rhombohedral N₇NbTi₂Zr₄ [R-3m, rhombohedral], +1% biaxial strain in the (0001) plane; DFT-PBE; atomic volume: 11.3 A^3/atom
tetragonal GeSb₂Se₄ [I-4m2, tetragonal]; LAK; atomic volume: 27.7 A^3/atom
tetragonal Ge₂Ni₂Sr [I4/mmm, tetragonal], +1% uniaxial strain along [001]; DFT (LDA); atomic volume: 16.9 A^3/atom
paraelectric hexagonal MnO₃Y; DFT-PBEsol; atomic volume: 12.3 A^3/atom; vs expt.: MnO3Y (P63cm): volume 12.49 Å³/atom (diffraction)
monoclinic Ge₂PdPt₃Si₂ [Pm, monoclinic]; DFT-PBE; atomic volume: 16.1 A^3/atom
TaVO5 [P21/m], at 8 GPa; DFT-PBEsol; atomic volume: 12.3 A^3/atom; vs expt.: TaVO5 (Pnma) at ambient pressure: volume 16.19 Å³/atom (diffraction)
tetragonal GeO₈SiZr₂ [I-4, tetragonal], +0.8% uniaxial strain along [100]; PET-OMat-S (machine-learned potential); atomic volume: 10.4 A^3/atom
rhombohedral GaInO₃ [R-3c, rhombohedral]; SevenNet-0 (machine-learned potential); atomic volume: 11.3 A^3/atom; vs expt.: GaInO3 (P63/mmc): volume 11.42 Å³/atom (diffraction)
β-InSe; DFT (LDA); atomic volume: 28.4 A^3/atom
orthorhombic CrO₄Si [Cmmm, orthorhombic]; MACE-MPA-0 (machine-learned potential); atomic volume: 9.0 A^3/atom
rhombohedral GePtSeTe [R3m, rhombohedral]; DFT-PBEsol; atomic volume: 20.8 A^3/atom
cubic CuO [F-43m, cubic]; DFT-PBE; atomic volume: 11.7 A^3/atom; vs expt.: CuO (C2/c): volume 10.13 Å³/atom (diffraction)